Calculated properties

1. stannite-type Cu₂ZnSnS₄, manganese replacing copper, 12.5% Mn doping: HSE06 (remark: doubtful: the moment doesn't fit the electron count, so bands are partly filled on this k-mesh) calculated widest band gap in the vicinity of the Fermi level 0.922 eV, calculated electronic gap between occupied and empty levels 0.000 eV, net spin magnetization integrated over the cell 4.75 Bohr magnetons, largest single-site spin moment (m_max) 4.425 Bohr magnetons
2. YCuP (P-6m2), (11-20) surface, 5.8 Å film: LDA D(E) averaged from about 0.2 eV below to about 0.2 eV above EF 0.573 states/eV per atom
3. Rh₅PtNi₂ (I4/mmm, No. 139), neutral oxygen at an interstitial site, 32-site supercell, all Δμ = 0 relative to the elemental phases: PBEsol E_f 1.18 eV
4. ordered Sn₀.₅Si₃.₅Ge₃C (Cm, No. 8), nitrogen replacing carbon (4-fold site), site fraction 1/6: PBEsol length of lattice vector a 6.553 Å, b-axis lattice constant 3.786 Å, unit-cell parameter c 24.80 Å, mean dopant–nearest-neighbour distance 1.821 Å, atomic volume change ΔΩ/Ω0 0.222 %
5. gamma-CsPbI₃: r2SCAN length of lattice vector a 10.68 Å, b-axis lattice constant 4.849 Å, unit-cell parameter c 18.02 Å, density 5.132 g cm⁻³, mean distance to the closest neighbouring atom 3.337 Å, mean nearest-neighbour distance of I 3.217 Å [experiment: a = 8.864, b = 12.484, c = 8.578 Å (295 K, diffraction, on the paper's own axes)]
6. HgZn₅Te₆ (R3, No. 146), neutral zinc antisite on the tellurium site (site 2 of 4), 24-site supercell, all Δμ = 0 relative to the elemental phases: PBEsol E_f 3.56 eV
7. Ca4YSe5 (I4/mmm), (110) surface, 11.6 Å film: r2SCAN γ_surf 0.47 J/m^2
8. GaSBr (Pmn21), sheet, 3 layers: HISS+SOC calculated Eg^dir 3.950 eV